Within DFT-HSE06, the (0 0 1) surface of MoHfGe (space group Pnma) (t_film = 8.3 Å) is found to have a theoretical electronic band gap of 0.00 eV.
The (010) surface of MgRhSi2 (space group Cmcm) (17.9 Å film) was studied in HSE12s, where its theoretical electronic band gap equals 0.00 eV.
The (0 1 0) surface of GaAuS2 (space group Cc) (t_film = 8.4 Å) was studied in GW (G0W0@r2SCAN), where its theoretical electronic band gap equals 3.31 eV.
Within DFT-HSE06, the (1 0 0) surface of VCuK2S4 (space group Fddd) (t_film = 5.3 Å) is found to have a theoretical electronic band gap of 1.12 eV.
HfSi3Ge3C7 (space group Cm) was studied in DFT-PBEsol, where its theoretical electronic band gap equals 1.47 eV.
The (110) surface of SrMg2Bi2 (space group C2/m) (9.0 Å film) was studied in DFT-HSE06, where its theoretical electronic band gap equals 1.17 eV.
Within DFT (LDA), the (11-20) surface of La2AgSi3 (space group P-6m2) (8.4 Å film) is found to have a theoretical electronic band gap of 0.00 eV.
Within DFT-r2SCAN, the (0 1 0) surface of Cu2LaF6 (space group C2/m) (t_film = 6.1 Å) (remark: doubtful: the gap is so narrow that the bands may be crossed or inverted) is found to have a theoretical electronic band gap of 0.05 eV.
Si2GeO6 (space group Ima2) was studied in MS2, where its theoretical electronic band gap equals 5.10 eV.
The (100) surface of BaPt2As2 (space group I4/mmm) (4.5 Å film) was studied in DFT-r2SCAN, where its theoretical electronic band gap equals 0.00 eV.
The (0 0 1) surface of Rh2W (space group I41/amd) (t_film = 11.5 Å) was studied in rev-vdW-DF2, where its theoretical electronic band gap equals 0.00 eV.
The (010) surface of CdHg4SeTe4 (space group Imm2) (9.1 Å film) was studied in DFT-HSE06, where its theoretical electronic band gap equals 1.30 eV.
SnCaGeP2 (space group R3m) was studied in optB88-vdW, where its theoretical electronic band gap equals 0.21 eV.
An ultrathin sheet of AlPS4 (aluminum thiophosphate) (space group C2/m) (2-layer stack) was studied in HSE06+D3, where its theoretical electronic band gap equals 3.27 eV.
The (10-10) surface of FeCo3 (space group P-3m1) (4.2 Å film) was studied in DFT-HSE06, where its theoretical electronic band gap equals 0.00 eV.
The (1 0 0) surface of PdMgSrGe2 (space group I-4m2) (t_film = 4.3 Å) was studied in DFT-HSE06, where its theoretical electronic band gap equals 0.00 eV.
Within DFT-r2SCAN, AlLa3S6 (space group R3) is found to have a theoretical electronic band gap of 2.59 eV.
The (1 0 0) surface of RbCl3 (space group P-1) (t_film = 11.0 Å) was studied in EV93, where its theoretical electronic band gap equals 2.48 eV.
Within HISS, the (0 1 0) surface of AlInS2 (space group Ima2) (t_film = 4.5 Å) is found to have a theoretical electronic band gap of 2.87 eV.
Within DFT-HSE06, the (1 1 0) surface of Ga5Mg (space group C2/m) (t_film = 3.7 Å) is found to have a theoretical electronic band gap of 0.00 eV.
Experimentally, bulk SnPd (B31, Pnma) has a band gap of 0 eV (a metal, no gap). Within HISS, the (10-10) surface of SnPd (space group P63/mmc) (t_film = 7.1 Å) is found to have a theoretical electronic band gap of 0.00 eV.
Within HISS, the (1 1 0) surface of BaGeP2 (space group I-42d) (t_film = 10.2 Å) is found to have a theoretical electronic band gap of 1.96 eV.
Within DFT-HSE06, the (010) surface of BaPd2Al5 (space group Immm) (11.0 Å film) is found to have a theoretical electronic band gap of 0.00 eV.
In the lab, SnPb2Se3 (alloy, Fm-3m) shows a band gap of 0.1 eV (film, doped, 2 K, infrared Landau-level magneto-spectroscopy). Within WC, SnPb2Se3 (space group Cmmm) is found to have a theoretical electronic band gap of 0.00 eV.
Within WC, the (110) surface of Nb4N5 (space group I4/m) (19.3 Å film) is found to have a theoretical electronic band gap of 0.00 eV.
Within r2SCAN+SOC, the (0 1 0) surface of Zn4Au3Mg (space group C2/m) (t_film = 9.1 Å) is found to have a theoretical electronic band gap of 0.00 eV.
Within OFR2, CdB2 (space group P6/mmm) is found to have a theoretical electronic band gap of 0.00 eV.
Within DFT-HSE06, the (10-10) surface of Ag3CuIn3 (space group P63/mmc) (14.4 Å film) is found to have a theoretical electronic band gap of 0.00 eV.
Within DFT (LDA), AlGaIn2Se6 (space group C2/c) is found to have a theoretical electronic band gap of 0.50 eV.
Au2TiHf (space group C2/m) was studied in DFT-HSE06, where its theoretical electronic band gap equals 0.00 eV.
The (110) surface of Hf3SiN (space group Cmcm) (6.4 Å film) was studied in DFT-HSE06, where its theoretical electronic band gap equals 0.00 eV.
Within mBJ, Cs2K2Mg4Sb3As (space group I4mm) is found to have a theoretical electronic band gap of 1.84 eV.